Computed values

At the BLYP+D3(BJ) level, the orthorhombic ordered Sr0.5Ca0.5H2 (010) surface (Pmc2_1) (thickness t = 6.9 Å) shows an ionization potential of 3.72 eV. According to DFT-LDA, a nanosheet of monoclinic Ga3SeS2 (C2/m) (3-layer) has an ionization potential of 5.63 eV. According to GGA-PBE, a nanosheet of ordered GeAs0.5P0.5 has an ionization potential of 5.40 eV. At the GGA-PBE level, the (100) surface of HfGeO4 (I-4m2) (5.7 Å film) shows an ionization potential of 6.27 eV. According to HSE06@PBE, the trigonal Rb4IrAuC4 (11-20) surface (P-3m1) (thickness t = 5.5 Å) (remark: doubtful: the k-mesh, or the interpolation on it, may be too coarse) has an ionization potential of 1.94 eV. At the SCAN level, the tetragonal Li2PdH4 (101) surface (I4/mmm) (thickness t = 14.7 Å) shows an ionization potential of 5.68 eV. According to GGA-PBE, the (001) surface of zabuyelite (Li2CO3) (C2/c) (11.5 Å film) has an ionization potential of 6.04 eV. According to PBE+D3(BJ), a sheet of GaS (R-3m) (3 layers) has an ionization potential of 5.79 eV. When GaS (P63/mmc) is measured, the ionisation energy is 6.5 eV (ultraviolet photoemission in ultrahigh vacuum). At the HSE03 level, the (11-20) surface of Al2PAs (R3m) (6.0 Å film) shows an ionization potential of 5.80 eV. At the GGA-PBEsol level, the trigonal GaAl2Sb3 (11-20) surface (P3m1) (thickness t = 8.7 Å) shows an ionization potential of 4.77 eV. According to HSEsol, the orthorhombic Ga2AlAs2Sb (010) surface (Imm2) (thickness t = 8.3 Å) has an ionization potential of 5.25 eV. According to LAK, the trigonal Pb3S2Se (11-20) surface (P-3m1) (thickness t = 4.2 Å) has an ionization potential of 4.92 eV. At the GGA-PBE level, the monoclinic ordered Li2Ge0.5Si0.5S3 (010) surface (Cm) (thickness t = 11.8 Å) shows an ionization potential of 5.97 eV. According to r2SCAN+D3(BJ), a sheet of MgAl2H8 (P-3m1) (3 layers) has an ionization potential of 8.13 eV. At the r2SCAN+rVV10 level, a nanosheet of monoclinic GeP (C2/m) (1L) shows an ionization potential of 5.86 eV. At the r²SCAN level, the alpha-quartz SiO2 (0001) surface (thickness t = 9.1 Å) shows an ionization potential of 8.70 eV. Experiment gives SiO2 (amorphous) an ionisation energy of 9.4 eV.